Cd6S3Se2Te in P3m1, +0.75% biaxial strain in the (0001) plane; GGA-PBE; E_strain 0.655 meV per atom; average of the two in-plane principal stresses (tension taken as positive) 0.571 GPa
Hf3NbO8 in Pmm2; GGA-PBE; unit-cell parameter a 3.587 angstrom; lattice parameter b 7.162 angstrom; unit-cell edge length c 5.199 angstrom; calculated density 9.404 g cm⁻³; avg. NN distance r_NN 2.050 angstrom; shortest Nb–X distance (X in the first shell) 2.026 angstrom
GeSc2Se2Te2 in I-4m2, -2% biaxial strain in the (001) plane; GGA-PBEsol; E_strain 11.29 meV per atom; average of the two in-plane principal stresses (tension taken as positive) -3.586 GPa
ordered Mg0.25Zn0.75Te in Amm2, +0.75% biaxial strain in the (001) plane; GGA-PBEsol; theoretical E_g^dir 1.197 eV; vs observed: unstrained Mg0.25Zn0.75Te (alloy, F-43m): band gap 2.4 eV (UV-vis-NIR transmittance)
LiGaGe in P6_3mc, -2% biaxial strain in the (0001) plane; AM05; theoretical energy gap 0.00 eV
CaB6 (calcium hexaboride) in Pm-3m, +1.6% biaxial strain in the (110) plane; GGA-PBE; calculated density 2.393 g cm⁻³; avg. NN distance r_NN 1.879 angstrom; shortest B–X distance (X in the first shell) 1.679 angstrom; first-shell B bond distance (max.) 1.763 angstrom; perpendicular strain ε_⊥ along the (110) normal -1.135 %; vs observed: unstrained CaB6 (Pm-3m): density 2.43 g/cm³ (theoretical density)
Co2Pd2Mn in R3m, +2.4% biaxial strain in the (0001) plane; GGA-PBEsol (remark: doubtful); average DOS within approximately ±0.2 eV of the Fermi level 1.004 states/eV per atom; largest atomic spin magnetic moment 3.396 μ_B; E_strain 14.29 meV per atom
CaSnZr2O6 in P4/mmm; GGA-PBE (remark: doubtful); hole effective mass (harmonic mean over directions) 1.594 m_0
MoTiN in Pmn2_1; RPBE; theoretical energy gap 0.00 eV
KMgH3 in Pm-3m, +0.75% biaxial strain in the (001) plane; r²SCAN; theoretical energy gap 3.14 eV
GeSb2S4, atomically thin sheet; r²SCAN (remark: doubtful); VBM depth below vacuum 5.16 eV
Fe2SnPb in P-6m2; GGA-PBE (remark: doubtful: it includes the strain energy of another functional's geometry); ΔH_f 0.18 eV atom⁻¹
B1 lithium chloride, +1% uniaxial strain along [111]; GGA-PBE; min. optical phonon freq. at Γ (imag. as negative) 172.2 cm⁻¹
ZrVTe8 in P422; GGA-PBEsol; net magnetic moment μ 0.07 μ_B/atom
TaWNbP3 in Cm; r²SCAN; average DOS within approximately ±0.2 eV of the Fermi level 0.349 states/eV per atom
Zn2InAl3O8 in Cm; MACE-MPA-0 (machine-learned potential); min. optical phonon freq. at Γ (imag. as negative) 69.36 cm⁻¹
NiIn3 in Pm-3m; PET-OMat-S (machine-learned potential); energy per atom referenced to the Immm structure 241.2 meV per atom
NbW2Si6 in Fmmm, -1% uniaxial strain along [001]; GGA-PBEsol; first-shell W bond distance (max.) 2.651 angstrom; mean transverse normal strain 0.138 %
Hf4Zr3N7 in R-3m, -0.5% uniaxial strain along [0001]; MACE-MPA-0 (machine-learned potential); E_strain 0.253 meV per atom; axial stress under uniaxial loading (tensile positive) -1.368 GPa
LiPdAl2 in Fm-3m; WC (remark: without LO-TO splitting); top zone-centre optical mode 449 cm⁻¹
YAlO3 (yttrium orthoaluminate) in Imma, +0.75% uniaxial strain along [001]; LAK; hole effective mass (harmonic mean over directions) 1.032 m_0
WC-type niobium nitride; GGA-PBE; C33 761.9 GPa; C44 213.9 GPa; ν (Hill average) 0.223; polycrystalline longitudinal elastic wave velocity v_l 8.583 km s⁻¹; transverse acoustic velocity v_T in polycrystalline form 5.124 km s⁻¹; elastic Debye temperature θ_D 760.5 K; vs observed: NbN (hexagonal epsilon-NbN, P63/mmc): Poisson's ratio 0.272 (ceramic, 300 K, ultrasonic interferometry), longitudinal speed of sound 8.77 km/s (ceramic, 300 K, ultrasonic interferometry), transverse speed of sound 4.91 km/s (ceramic, 300 K, ultrasonic interferometry), Debye temperature 738 K (ceramic, 300 K, from elastic constants, ultrasonic interferometry)
SnGeSi4N8 in Pm; GGA-PBE (remark: without LO-TO splitting); top zone-centre optical mode 1039 cm⁻¹
PbZrO3 (lead zirconate) in Amm2; GGA-PBE; ΔH_f -2.48 eV atom⁻¹
Mn9InGa2 in P-62m, +1% biaxial strain in the (0001) plane; GGA-PBEsol (remark: doubtful); perpendicular strain ε_⊥ along the (0001) normal -0.725 %
ScAgBr4 in P2/m, -2.4% uniaxial strain along [001], other dimensions held; PBE+D3(BJ); avg. NN distance r_NN 2.677 angstrom; shortest Sc–X distance (X in the first shell) 2.626 angstrom; first-shell Sc bond distance (max.) 2.692 angstrom
AlTaO4 in C2/m, -2.25% uniaxial strain along [010]; HSE06@PBE; theoretical E_g^dir 6.428 eV
V2Cr3CP3 in P6_3/mcm; GGA-PBE; largest atomic spin magnetic moment 0.000 μ_B
CoCu2 in I4/mmm; GGA-PBE; net magnetic moment μ 0.53 μ_B/atom
Ba3GeSe4 in Pm-3m; GGA-PBEsol; unit-cell parameter a 6.388 angstrom; calculated density 5.099 g cm⁻³; avg. NN distance r_NN 3.194 angstrom
V3Co2NiSi3 in P3m1, +0.8% uniaxial strain along [1-100]; r²SCAN (remark: doubtful: the cells may differ in a second way, such as a distortion that only some of them made, so their differences needn't come from the stated change); average DOS within approximately ±0.2 eV of the Fermi level 0.201 states/eV per atom; spin polarisation near the Fermi level 79.52 %; largest atomic spin magnetic moment 0.783 μ_B; E_strain -1.359 meV per atom; axial stress under uniaxial loading (tensile positive) 1.261 GPa
tetragonal barium titanate; GW (G₀W₀@PBE); theoretical energy gap 3.33 eV; vs observed: band gap 3.3 eV (tetragonal)